DFT results

IrGe (Pnma, orthorhombic) was studied in PET-MAD (a learned potential that was trained on r2SCAN), at its own relaxed structure and not DFT's, where its cell volume per atom equals 16 Å3/atom. When it is measured, the volume is 15.37 Å³/atom (diffraction).
chalcopyrite CuGaTe2 was studied in r2SCAN+D4, where its calculated band gap equals 0.8 eV. Measurements on it find a band gap of 1.2 eV (chalcopyrite, 300 K).
Within vdW-DF3-opt2, PbB4O7 (Pmn2_1, orthorhombic) is found to have an enthalpy of formation of -2.4 eV per atom. Experimentally, it has a formation enthalpy of -2858 kJ/mol, or -2.468 eV/atom (298 K).
Ni2HfGa (Fm-3m, cubic) was studied in AM05, where its a-axis length equals 5.994 Å. In experiments on Ni2HfGa (Fm-3m), a = 6.045 Å (diffraction).
EuIr2Si2 (I4/mmm, tetragonal) was studied in BLYP (remark: in its own antiferromagnetic order), where its magnetization M equals 0.0 μB/atom.
Mo2BC (Cmcm) was studied in optB88-vdW, where its enthalpy of formation equals -0.3 eV per atom.
rock-salt EuSe (Fm-3m) was studied in HSEsol, where its a-axis length equals 6.122 Å. Experimentally, it has a = 6.19 Å.
Within B3LYP, β-Mo2N is found to have a magnetization M of 0.0 μB/atom.
CuHg(SeO3)2 (P2_1/c, monoclinic) was studied in DFT (LDA) (remark: in its own antiferromagnetic order), where its magnetization M equals 0.0 μB/atom.
Within r2SCANh, chalcopyrite CuAlSe2 is found to have an a-axis length of 5.596 Å and a cell parameter along the c axis of 11.032 Å. Experiment gives it a = 5.617, c = 10.922 Å (diffraction).
ε-FeSi (P2_13, cubic) was studied in OFR2, where its rigidity modulus μ of the isotropic aggregate equals 158 GPa, its polycrystalline elastic modulus E equals 390 GPa, its isotropic Poisson ratio ν equals 0.230, its stiffness matrix element C11 equals 430 GPa, its stiffness matrix element C12 equals 145 GPa and its stiffness matrix element C13 equals 145 GPa. Measurements on it find a shear modulus of 116.5 GPa (ultrasonic interferometry with synchrotron X-rays), a Young's modulus of 310 GPa, a C11 of 316.7 GPa (single crystal, 300 K) and a C12 of 113 GPa (single crystal, 300 K).
Cs2W3O9(TeO3) (P6_3, hexagonal) was studied in HSEsol (remark: of the electrons alone, at long wavelengths), where its refractive index equals 1.98 and its birefringence equals 0.129.
CuB2O4 (I-42d, tetragonal) was studied in PBE+D3, where its enthalpy of formation equals -1.9 eV per atom.
Within rev-vdW-DF2, fluorite-type SrCl2 is found to have an enthalpy of formation of -2.7 eV per atom. Measurements on it find a formation enthalpy of -828.4 kJ/mol (298 K).
Within vdW-DF-cx, inverse Heusler Fe2CoGa is found to have an enthalpy of formation of -0.2 eV per atom.
rock-salt LiH was studied in DFT-PBE, where its highest zone-centre mode frequency (LO/TO splitting included) equals 1080 1/cm and its zone-centre longitudinal optic mode frequency equals 1080 1/cm. When LiH (Fm-3m) is measured, the zone-centre LO phonon is 1120 cm⁻¹ (natural Li, infrared reflectivity).